DFT results

When V2Mo2O11 (space group Imm2) is calculated with derived from perturbation theory for the dielectric response (r²SCAN), the birefringence within the layers is 0.314. When the (01-12) surface plane of Ti5Ga2C3 (space group R-3m, no. 166) is calculated with DFT-r2SCAN, the surface energy is 2.0 J/m². When Nb3Te4 (space group P63/m, no. 176) is calculated with r²SCAN+rVV10, the highest plasma frequency of any direction is 2.70 eV. We ran DFT-r2SCAN on ordered Zn2Ga0.5Al0.5 (space group P-3m1, no. 164) and found that its energy of formation is 0.1 eV per atom. We ran DFT-r2SCAN on Mg2HfZr3N6 (space group C2, no. 5) and found that its volume is 12 Å³ per atom. When Li2SrCa2Ge2Te4Se2 (space group R-3m, no. 166) is calculated with DFT-HSE06, the calculated least direct gap is 2.31 eV and the calculated band gap with spin-orbit coupling is 1.98 eV. We ran DFT-r2SCAN on Os3IrSi4 (space group R3, no. 146) (remark: the magnetic order is undecided) and found that its largest atomic moment is 0.20 μB, its magnetisation is 0.09 T, its size of the spin polarisation at Fermi level is 32 % and its lead of parallel spins over the best other order is 3 meV per magnetic atom. When PbAl9P9Te2S36 (space group P1, no. 1) is calculated with r²SCAN+rVV10, the density is 2.48 g/cm³, the energy above competing phases is 35 meV/atom and the cohesive energy is 3.87 eV/atom. We ran r²SCAN with independent particles and G0W0's gap, where absorption reaches 1 per μm on monoclinic zirconia (space group P21/c, no. 14) (remark: by direct transitions alone, 0.06 eV above the indirect gap) and found that its photon energy at which absorption reaches 1 per μm is 5.63 eV. We ran r²SCAN+rVV10 on Dy6MgSc2HfSe11S3 (space group P2/m, no. 10) and found that its density is 6.66 g/cm³, its energy above competing phases is 43 meV/atom and its states at Fermi level is 0.10 per eV per atom. When LiFeP (space group P4/nmm, no. 129) is calculated with DFT-PBEsol, the bulk modulus is 83 GPa. When rocksalt indium phosphide (space group Fm-3m, no. 225) is calculated with DFT-r2SCAN, the phonon-limited resistivity at 300 K along the best direction in r2SCAN, with any correction for spin-orbit coupling is 40.39 μΩ cm. We ran DFT-r2SCAN on Hg2ReO5 (space group P-1, no. 2) and found that its bulk modulus is 19 GPa. We ran Boltzmann equation in PET-MAD, on a structure that the potential relaxed and DFT didn't on HfOsTe (space group F-43m) (temperature: 300) and found that its mean lattice thermal conductivity at 300 K by the Boltzmann equation in a learned potential is 11.54 W/(m K), its lattice thermal conductivity in its best direction at 300 K by the Boltzmann equation in a learned potential is 11.54 W/(m K), its lattice thermal conductivity in its worst direction at 300 K by the Boltzmann equation in a learned potential is 11.54 W/(m K), its ratio of the best direction's lattice thermal conductivity to the worst's at 300 K by the Boltzmann equation in a learned potential is 1.00, its mean lattice thermal conductivity with one isotope of each element at 300 K by the Boltzmann equation in a learned potential is 11.74 W/(m K) and its mean width of the phonons, as a share of their frequency, at 300 K by the Boltzmann equation in a learned potential is 0.71 %. We ran r²SCAN with independent particles and HSE06's gap, where absorption reaches 1 per μm on Li6Zn2In4Ga8Se12S5 (space group P3m1, no. 156) and found that its photon energy at which absorption reaches 1 per μm is 1.74 eV. When NbOI2 (space group C2) is calculated with r²SCAN, static, by perturbation theory, the largest static d for like polarisations is 37.92 pm/V and the powder-averaged static d is 16.71 pm/V. We ran Boltzmann equation in r²SCAN on Zn2O(TeO3) (space group P213, no. 198) (temperature: 300) and found that its mean lattice thermal conductivity at 300 K by the Boltzmann equation in r2SCAN is 1.44 W/(m K), its lattice thermal conductivity in its worst direction at 300 K by the Boltzmann equation in r2SCAN is 1.44 W/(m K), its ratio of the best direction's lattice thermal conductivity to the worst's at 300 K by the Boltzmann equation in r2SCAN is 1.00 and its mean width of the phonons, as a share of their frequency, in r2SCAN at 300 K is 5.2 %. We ran DFT-r2SCAN on Ba2CaMg2As2F4 (space group I4/mmm, no. 139) and found that its energy of formation is -2.8 eV per atom. We ran DFT-r2SCAN on the (01-15) surface of Y7ZrW4N16 (space group R-3m) and found that its surface energy is 1.3 J/m². We ran G0W0 with spin-orbit coupling on BaAg2SiTe4 (space group I-42m, no. 121) and found that its calculated band gap is 0.9 eV. When CaMg3Cu20CdZn15 (space group R3m, no. 160) is calculated with DFT-r2SCAN, the shear modulus is 32 GPa and the Young's modulus is 88 GPa. When InGaSe5 (space group Cc, no. 9) is calculated with DFT-r2SCAN, the net moment is 0.0 μB per atom. When Sr4CdSi7 (space group R3, no. 146) is calculated with DFT-r2SCAN, the bulk modulus is 57 GPa. When CsCdP7 (space group R3, no. 146) is calculated with r²SCANh, the calculated least direct gap is 2.29 eV, the calculated band gap with spin-orbit coupling is 2.27 eV, the density is 2.74 g/cm³ and the energy above competing phases is 62 meV/atom. When Fe2Al2SiTe2 (space group P21/m, no. 11) is calculated with DFT-r2SCAN, the shear modulus is 21 GPa and the Young's modulus is 52 GPa. We ran DFT-r2SCAN on CrNi (space group P4/mmm, no. 123) and found that its volume is 12 Å³ per atom. We ran r²SCAN+rVV10 on CdGa2SnP4 (space group I-42m) and found that its shear modulus is 42 GPa and its Young's modulus is 106 GPa. We ran DFT-r2SCAN on Ta3V2CrC (space group Fd-3m, no. 227) and found that its density is 12.02 g/cm³, its cohesive energy is 6.64 eV/atom and its states at Fermi level is 0.96 per eV per atom. When scheelite-type strontium molybdate (space group I41/a, no. 88) is calculated with r²SCAN with the gap of HSE06, with independent particles, the highest principal long-wave refractive index is 1.97 and the energy of the single oscillator that stands for its dispersion is 9.1 eV. When Na2LiMgB6C6 (space group P312, no. 149) (pH: 7) is calculated with a Pourbaix diagram (r²SCAN, with tabulated energies of ions and oxides), the driving force to decompose in water at pH 7 and 1.23 V is 5.15 eV per atom, the share of its atoms other than O and H that dissolve or leave as gas at pH 7 and 1.23 V is 100 % and the volume of the solids with oxygen that it turns into at pH 7 and 1.23 V, over its own is 0.0. When Ac4AsS3 (space group I4/mmm, no. 139) is calculated with DFT-r2SCAN, the shear modulus is 39 GPa and the Young's modulus is 99 GPa. We ran DFT-r2SCAN on LiCuBe7 (space group I41md, no. 109) and found that its net moment is 0.0 μB per atom.